Simulation summary

crystal, space group, case, lab value, method, remark, result
InAlPAs, P3m1, -, -, DFT (LDA), -, formation energy per atom -0.34 eV per atom
CuSbTe2O8, "Pm, No. 6", on the lattice of CuSbSe2O8, -, DFT-PBEsol, doubtful, avg. NN distance at the Te site (4 neighbors) 1.857 Å
ordered Ta0.5Nb0.5C, "P4/mmm, No. 123", +2% biaxial strain in the (110) plane, -, DFT-r2SCAN, -, N(E) within ~0.2 eV of EF 0.330 states/eV per atom; ⟨vF⟩ 8.799 10⁵ m/s
WTaO4, I-4m2, "at 12 GPa, started as F222", -, MACE-MPA-0 (machine-learned potential), -, V/N 11.8 Å^3/atom
MoSeTe, P-6m2, -, -, rev-vdW-DF2, -, formation energy per atom -0.44 eV per atom
TiNbO4, "Cmmm, No. 65", +2% biaxial strain in the (001) plane, -, SevenNet-0 (machine-learned potential), -, strain energy 9.031 meV atom⁻¹; mean biaxial stress (tension positive) 6.272 GPa
La3LuO6, "Cm, No. 8", -, -, MACE-MPA-0 (machine-learned potential), -, V/N 15.8 Å^3/atom
InAl3P2As2, "Pm, No. 6", +1.6% biaxial strain in the (001) plane, -, DFT-PBE, doubtful, static dielectric constant 12.5
GeHf3O8, "C2, No. 5", -, -, DFT-PBE, -, V/N 28.1 Å^3/atom
La3TaO7, "Cmmm, No. 65", -, -, MACE-MPA-0 (machine-learned potential), -, V/N 15.5 Å^3/atom
Pb2HfTiO6, "Pmm2, No. 25", +1% biaxial strain in the (001) plane, -, DFT-HSE06, -, computed lowest direct bandgap 3.660 eV
MoSSe, "P63mc, No. 186", -, -, DFT (LDA), -, computed lowest direct bandgap 1.594 eV
MoMn5Ir2, "Amm2, No. 38", -0.8% biaxial strain in the (010) plane, -, DFT-PBEsol, -, lattice parameter along the a axis 4.060 Å; length of lattice vector b 5.250 Å; lattice constant c 8.924 Å; D_calc 13.19 g/cm^3; mean nearest-neighbour distance 2.467 Å; distance from manganese to the closest atom in its first coordination shell 2.424 Å
Fe4Co3Ni, P4/mmm, -, -, DFT-PBE, -, lattice parameter along the a axis 2.857 Å; lattice constant c 11.28 Å; D_calc 8.275 g/cm^3; mean nearest-neighbour distance 2.459 Å
Zr3WGe3Si5, "P2, No. 3", -, -, DFT-r2SCAN, -, N(E) within ~0.4 eV of EF 0.263 states/eV per atom
MnPtTe2, "Pmma, No. 51", -, -, DFT-r2SCAN, doubtful: it relaxed to a cell whose proportions differ from the given one's by over 8%, magnetic moment per atom 1.06 μ_B/atom
ScAl3N4, P3m1, -, -, WC, -, hole conductivity effective mass (directional harmonic mean) 1.323 m_0
Li3N, P6/mmm, +2% biaxial strain in the (0001) plane, unstrained Li3N (P6/mmm): refractive index = 2.12 (at 589 nm), DFT-r2SCAN, -, min. optical phonon freq. at Γ (imag. as negative) 68.89 cm⁻¹; ε∞ (isotropic average) 5.128; directionally averaged long-wavelength refractive index 2.264
RuTiS4, "Cmmm, No. 65", at 10 GPa, -, PET-OMat-S (machine-learned potential), -, V/N 17.2 Å^3/atom
HfZr2TaMo2, Imm2, +3% biaxial strain in the (001) plane, -, DFT-PBEsol, -, lattice parameter along the a axis 5.385 Å; length of lattice vector b 5.904 Å; lattice constant c 7.344 Å; D_calc 10.44 g/cm^3; mean nearest-neighbour distance 2.798 Å; distance from zirconium to the closest atom in its first coordination shell 2.704 Å
TaMo2ReS8, "P3m1, No. 156", -, -, PBE+D3(BJ), -, D_calc 6.438 g/cm^3; mean nearest-neighbour distance 2.413 Å; lattice parameter along the a axis 3.201 Å; lattice constant c 23.71 Å; avg. NN distance at the Ta site (6 neighbors) 2.445 Å
AgAsNF, "R3m, No. 160", on the lattice of NaAsNF, -, PBE+D3(BJ), without LO-TO splitting, highest Γ-point phonon frequency 513 cm⁻¹
Sc2FeAl3, "R-3m, No. 166", -, -, r²SCAN+rVV10, doubtful, V/N 17.0 Å^3/atom
InBiSb4Se6Te3, -, "ultrathin sheet, +4.8% biaxial strain in its plane", -, DFT-PBE, -, hole conductivity effective mass (directional harmonic mean) 0.979 m_0
MnAu4, I4/m, -, saturation moment per atom = 0.83 μB (macroscopic magnetization), SCAN, -, magnetic moment per atom 0.86 μ_B/atom
BiSc2Ga3N6, "P3m1, No. 156", -, -, DFT-PBEsol, -, D_calc 7.372 g/cm^3; mean nearest-neighbour distance 2.199 Å; lattice parameter along the a axis 3.154 Å; lattice constant c 15.48 Å; avg. NN distance at the Bi site (6 neighbors) 2.486 Å
Ge2Si3, R3m, +2.4% shear strain between [11-20] and [0001], -, GFN1-xTB (tight binding), doubtful: the gap is so narrow that the bands may be crossed or inverted, computed lowest direct bandgap 0.935 eV
MgZnO2, I-42d, -1% biaxial strain in the (100) plane, -, PBE+D3, -, V/N 12.1 Å^3/atom
K4CuAgP2, "C2/m, No. 12", +1% biaxial strain in the (100) plane, -, DFT-PBEsol, -, electron effective mass 0.39 m_0
YSc2AlN4, "Pm, No. 6", on the lattice of YGa2AlN4, -, LAK, -, electron effective mass 0.95 m_0
ZrSnS4, "P3m1, No. 156", -, -, LDA+SOC, -, computed energy gap 0.90 eV
SmO, Fm-3m, -, volume = 15.52 Å³/atom (diffraction), LAK, -, V/N 16.7 Å^3/atom